- ScAu (No. 51): hybrid DFT (HSE06) average volume per atom 19.5 Å^3/atom; vs measured: ScAu (Pm-3m): volume = 19.14 Å³/atom (diffraction)
- NbMoC2 (No. 194): DFT (PBEsol) density of states within about 0.4 eV of the Fermi energy 0.749 states/eV per atom